AgAlBe3Te5 (space group P1) by HSE06 → calculated band gap 2.6 eV
Cr2Ni3O8 (space group R-3m) by r2SCAN+U → calculated band gap 0.0 eV
Li4BrF3 (space group P-62c) by HSE06 → calculated band gap 6.7 eV
Cd2F6Pb (space group Immm) by PBE0 → calculated band gap 5.5 eV
BaRh6Sb4 (space group P-6m2) by r²SCAN → calculated band gap 0.0 eV
NaMgP (space group Pnma) by HSE06 → calculated band gap 2.5 eV
Cr5Cs12F7O16 (space group R3) by HSE06 → calculated band gap 4.4 eV
β-Mg3As2 (space group P-3m1) by HSE06 → calculated band gap 1.5 eV [measured: Mg3As2 (cubic, Ia-3): band gap = 2.6 eV]
ordered In0.2Al0.8Sb (space group I-4) by r²SCAN → calculated band gap 1.5 eV
F6KRb2Tl (space group Fm-3m) by HSE06 → calculated band gap 5.8 eV
GaOs2Ta2 (space group R-3m) by r²SCAN → calculated band gap 0.0 eV
Co(OH)3 (space group Cm) by r2SCAN+U+rVV10 → calculated band gap 3.2 eV
chalcopyrite CaGeN2 by GW (G0W0 from r2SCAN) → calculated band gap 4.3 eV
AlCdInTe4 (space group Pc) by HSE06 → calculated band gap 2.1 eV
half-Heusler HfIrAs (space group F-43m) by PBE → calculated band gap 0.0 eV
Ga2Ru (space group I4/mmm) by r²SCAN → calculated band gap 0.0 eV [measured: Ga2Ru (Fddd): band gap = 0.36 eV (polycrystal, 95% dense, Arrhenius fit of resistivity above 500 K)]
Cr5O6F6 (space group C2/m) by r2SCAN+U → calculated band gap 0.0 eV
Al2S2Se (space group C2/c) by HSE06 → calculated band gap 2.9 eV
HINa2O (space group C2/m) by PBE → calculated band gap 3.4 eV
La2NaO6Ta (space group P21/c) by HSE06 → calculated band gap 5.7 eV
NaLiSb2O6 (space group C2/m) by HSE06 → calculated band gap 4.8 eV
CaMnO4Si (space group Pnma) by r²SCAN → calculated band gap 2.7 eV
Au2K2P2Se6 (space group C2/m) by HSE06 → calculated band gap 1.8 eV [measured: band gap = 1.93 eV (powder, 295 K, diffuse reflectance absorption edge)]
Cs2P2Se6 (space group Immm) by HSE06 → calculated band gap 1.8 eV
AlF6Na3 (space group Fm-3m) by r2SCAN0 → calculated band gap 9.8 eV
cubic GeI3Rb by HSE06 → calculated band gap 0.8 eV
coesite (O2Si) by r2SCAN0 → calculated band gap 9.0 eV [measured: O2Si (α-quartz, P3121): band gap = 8.9 eV]
FeNiO4V (space group Imma) by HSE06 → calculated band gap 2.2 eV
tetragonal BaO3Ti by r2SCANh → calculated band gap 3.1 eV [measured: band gap = 3.1 eV (single crystal)]
AlF6Li2Na (space group R3) by DD-r2SCANH → calculated band gap 14.5 eV
Ag2Br4Hg (space group I-4) by HSE06 → calculated band gap 2.3 eV
PbCO3 (space group P212121) by HSE06 → calculated band gap 5.2 eV [measured: PbCO3 (Pnma): band gap = 4.4 eV]